Computed values

DFT-r2SCAN run on yttrium monochloride (R-3m, no. 166) finished: calculated energy gap = 0.00 eV
DFT-HSE06 run on manganese thiochromite (P-1, no. 2) (remark: doubtful) finished: calculated energy gap = 2.10 eV
DFT-HSE06 run on barium lanthanum titanium oxide BaLa2TiO6 (R3, no. 146) finished: calculated energy gap = 5.01 eV
DFT-r2SCAN run on intermetallic TiPd (P4/nmm, no. 129) finished: calculated energy gap = 0.00 eV
DFT-HSE06 run on sodium mercury indium bromide NaHgInBr6 (P312, no. 149) finished: calculated energy gap = 2.99 eV
DFT-HSE06 run on BaMgZrSe4 (P4/nbm) finished: calculated energy gap = 3.35 eV
DFT-PBEsol run on yttrium fluoroselenide (P-6m2, no. 187) finished: calculated energy gap = 1.31 eV
DFT-HSE06 run on InAl3SbAs3 (P3m1), +3% biaxial strain in the (10-10) plane finished: calculated energy gap = 0.71 eV
TPSSh run on antimony tribromide (P-1, no. 2) finished: calculated energy gap = 2.77 eV
DFT-PBEsol run on Lu2Si2O7 (C2/m) finished: calculated energy gap = 4.65 eV; vs expt.: optical gap 7.15 eV (10 K, exciton peak in synchrotron VUV luminescence excitation)
DFT (LDA) run on aluminum monoxycarbide (R-3m, no. 166), (11-20) biaxial strain, ε = +2% finished: calculated energy gap = 0.41 eV
M06-SX run on intermetallic LiYAuIn (F-43m, no. 216), in the unit cell of LiYAuAl finished: calculated energy gap = 0.34 eV
DFT-PBEsol run on Al6N5P (P31m, no. 157), (0001) biaxial strain, ε = -1.2% finished: calculated energy gap = 3.18 eV
DFT-HSE06 run on Sr2AuAs (R3m) finished: calculated energy gap = 0.76 eV
DSH run on barium indium oxide Ba3In2O6 (I4/mmm, no. 139) finished: calculated energy gap = 3.51 eV; vs expt.: band gap 2.8 eV (tetragonal, powder)
DFT-HSE06 run on Cs2KNaOI2 (Immm, no. 71), (001) biaxial strain, ε = +1.2% finished: calculated energy gap = 2.72 eV
DD-r²SCANH run on indium aluminum oxide In3AlO6 (P-6m2, no. 187) finished: calculated energy gap = 3.62 eV
HSE12 run on K2Na2ZrS3Se (Cm) (remark: doubtful: the cells may differ in a second way, such as a distortion that only some of them made, so their differences needn't come from the stated change) finished: calculated energy gap = 4.20 eV
r²SCAN+SOC run on epsilon-Ti2N (P42/mnm) finished: calculated energy gap = 0.00 eV
r²SCANh run on CsRb2TaPo4 (I-42m) finished: calculated energy gap = 1.87 eV
HISS run on CsRb3Pt2H4 (Amm2) finished: calculated energy gap = 2.09 eV
MS-B86bl run on intermetallic Cd3Ga2 (P-3m1, no. 164) finished: calculated energy gap = 0.00 eV
DFT-r2SCAN run on calcium platinum copper germanide CaPtCuGe2 (I-4m2, no. 119) finished: calculated energy gap = 0.00 eV
TM run on Cs3OI (Pm-3m, no. 221) finished: calculated energy gap = 0.40 eV
DFT-r2SCAN run on C40 tantalum digermanide finished: calculated energy gap = 0.00 eV; vs expt.: band gap 0 eV (C40, a metal, no gap)
DFT-r2SCAN run on Tl2HSBr (P2_1/m, no. 11), +1% axial strain in the [100] direction finished: calculated energy gap = 2.13 eV
DFT (LDA) run on intermetallic CoRh2Zn (Cmmm, no. 65), in the unit cell of IrRh2Zn finished: calculated energy gap = 0.00 eV
DFT-HSE06 run on gallium scandium nitride GaSc4N5 (I4/m, no. 87) finished: calculated energy gap = 1.59 eV
DFT-HSE06 run on lutetium copper oxide LuCuO2 (P6_3/mmc, no. 194), in the unit cell of YCuO2 finished: calculated energy gap = 3.90 eV
DFT-r2SCAN run on Cd2Hg2S3Te (Pc, no. 7) finished: calculated energy gap = 0.59 eV
ωB97X run on Sn2Si3Ge3 (Pm, no. 6), +1% axial strain in the [001] direction finished: calculated energy gap = 4.97 eV
GLLB-SC run on NaPtPS4 (I4/mcm, no. 140), at p = 1 GPa finished: calculated energy gap = 2.44 eV